Simulation summary

Task: estimate the crystal optics for second-harmonic generation (PBE's bands, shifted to HSE06's gap) result for Ca2BeSi3N6 [P1, triclinic] (wavelength: 1064).
Answer: birefringence at 1064 nm 0.054 and shortest phase-matched harmonic 472 nm

Task: estimate the crystal optics for second-harmonic generation (r2SCAN's bands, shifted to HSE06's gap) result for TlBrO3 [R3m, rhombohedral] (wavelength: 1064).
Answer: birefringence at 1064 nm 0.154 and shortest phase-matched harmonic 287 nm

When BN (hexagonal layered (hBN), P63/mmc) is measured, the size of the birefringence is 0.9 (single crystal, at 250 nm, optically negative, imaging spectroscopic ellipsometry).
Task: estimate the crystal optics for second-harmonic generation (r2SCAN's bands, shifted to HSE06's gap) result for BN [P-6m2, hexagonal] (wavelength: 1064).
Answer: birefringence at 1064 nm 0.465 and shortest phase-matched harmonic 221 nm

Task: estimate the crystal optics for second-harmonic generation (r2SCAN's bands, shifted to HSE06's gap) result for GaPO4 [C2221].
Answer: birefringence at 1064 nm 0.008

Task: estimate the crystal optics for second-harmonic generation (r2SCAN's bands, shifted to HSE06's gap) result for CsHg(CO3)F [P-6, hexagonal] (wavelength: 1064).
Answer: birefringence at 1064 nm 0.113 and shortest phase-matched harmonic 360 nm

Experiment gives PbCO3 (cerussite, Pnma) a size of the birefringence of 0.276 (at 589 nm).
Task: estimate the crystal optics for second-harmonic generation (r2SCAN's bands, shifted to HSE06's gap) result for PbCO3 [R3m] (wavelength: 1064).
Answer: birefringence at 1064 nm 0.271 and shortest phase-matched harmonic 258 nm

Task: estimate the crystal optics for second-harmonic generation (PBE's bands, shifted to HSE06's gap) result for BaCaIrH7 [P3m1, trigonal] (wavelength: 1064).
Answer: birefringence at 1064 nm 0.057 and shortest phase-matched harmonic 579 nm

Task: estimate the crystal optics for second-harmonic generation (r2SCAN's bands, shifted to HSE06's gap) result for Sr2(BH4)I3 [Pm, monoclinic] (wavelength: 1064).
Answer: birefringence at 1064 nm 0.033 and shortest phase-matched harmonic 573 nm

In experiments on SnS (Pnma), the refractive index is 3.6 (single crystal, doped, infrared reflectivity).
Q: What does an independent-particle absorption spectrum (r2SCAN, shifted to G0W0's gap) give for SnS [Pnma, orthorhombic]?
A: The birefringence at 1064 nm is 0.484, the refractive index at 1064 nm is 4.11 and the calculated height of the onset of absorption above the band gap is 0.24 eV.

Q: What does an independent-particle absorption spectrum (r2SCAN+rVV10, shifted to G0W0's gap) give for NaBa3SiSb [Pmn21, orthorhombic]?
A: The birefringence at 1064 nm is 0.510, the refractive index at 1064 nm is 3.82 and the calculated height of the onset of absorption above the band gap is 0.04 eV.

Q: What does crystal optics for second-harmonic generation (r2SCAN's bands, shifted to HSE06's gap) give for Li2AlBS4 [I-4, tetragonal] (wavelength: 1064)?
A: The birefringence at 1064 nm is 0.037 and the shortest phase-matched harmonic is 654 nm.

Task: estimate the crystal optics for second-harmonic generation (r2SCAN+rVV10's bands, shifted to HSE06's gap) result for Y3BiO4Cl4 [Pmm2, orthorhombic] (wavelength: 1064).
Answer: birefringence at 1064 nm 0.086 and shortest phase-matched harmonic 375 nm

Task: estimate the crystal optics for second-harmonic generation (r2SCAN's bands, shifted to HSE06's gap) result for CaAlSiN3 [Cc] (wavelength: 1064).
Answer: birefringence at 1064 nm 0.039 and shortest phase-matched harmonic 537 nm